Calculated properties

[PET-OMat-S (machine-learned potential)] LiAgCl2 (P4/mmm, #123): isotropic shear modulus μ (Hill approximation) = 11.29 GPa, E_Hill = 30.59 GPa, elastic tensor component C11 = 51.10 GPa, elastic tensor component C12 = 25.43 GPa, elastic tensor component C13 = 28.23 GPa, elastic tensor component C33 = 50.14 GPa
[GFN1-xTB (tight binding)] Al2PAs (R3m, #160): isotropic shear modulus μ (Hill approximation) = 33.58 GPa, E_Hill = 86.62 GPa, elastic tensor component C11 = 121.9 GPa, elastic tensor component C12 = 47.33 GPa, elastic tensor component C13 = 38.14 GPa, elastic tensor component C33 = 127.7 GPa
[LDA] InAl3Sb4 (P-4m2, #115), in the GaAl3Sb4 lattice: isotropic shear modulus μ (Hill approximation) = 27.40 GPa, E_Hill = 72.24 GPa, elastic tensor component C11 = 109.2 GPa, elastic tensor component C12 = 36.04 GPa, elastic tensor component C13 = 53.97 GPa
[PW91] K10N3I (P-6m2, #187): isotropic shear modulus μ (Hill approximation) = 5.30 GPa, E_Hill = 14.14 GPa, elastic tensor component C11 = 22.47 GPa, elastic tensor component C12 = 12.63 GPa, elastic tensor component C13 = 7.09 GPa, elastic tensor component C33 = 29.74 GPa
[SevenNet-l3i5 (machine-learned potential)] ZrCo6Ge3Si3 (P-6m2, #187): isotropic shear modulus μ (Hill approximation) = 80.18 GPa, E_Hill = 209.9 GPa, elastic tensor component C11 = 276.6 GPa, elastic tensor component C12 = 122.3 GPa, elastic tensor component C13 = 111.0 GPa, elastic tensor component C33 = 435.2 GPa
[r²SCAN] RbMnSb (P4/nmm, #129): isotropic shear modulus μ (Hill approximation) = 15.22 GPa, E_Hill = 37.74 GPa, largest on-site spin moment = 4.241 Bohr magnetons, Poisson's ratio (Voigt–Reuss–Hill average) = 0.240, speed of sound (longitudinal, polycrystalline) = 3.135 km s⁻¹; vs experiment: ordered moment 4.22 μB (for Mn, at 9.9 K, by neutron diffraction)
[SevenNet-0 (machine-learned potential)] AgAuSe (Cmcm, #63): isotropic shear modulus μ (Hill approximation) = 9.71 GPa, E_Hill = 26.62 GPa, Poisson's ratio (Voigt–Reuss–Hill average) = 0.370, speed of sound (longitudinal, polycrystalline) = 2.296 km s⁻¹, polycrystalline transverse sound velocity = 1.042 km s⁻¹, Debye characteristic temperature from elastic data = 121.7 K
[PET-OMAD-S (machine-learned potential)] Be (P63/mmc, #194): isotropic shear modulus μ (Hill approximation) = 133.7 GPa, E_Hill = 292.1 GPa, elastic tensor component C11 = 280.2 GPa, elastic tensor component C12 = 39.35 GPa, elastic tensor component C13 = 32.04 GPa, elastic tensor component C33 = 308.3 GPa; vs experiment: shear modulus 150 GPa (polycrystal), Young's modulus 303 GPa (298 K), C11 292.3 GPa (hcp, single crystal, 298 K), C12 26.7 GPa (single crystal, 298 K, adiabatic), C13 14 GPa (hcp, single crystal, 298 K), C33 336.4 GPa (hcp, single crystal)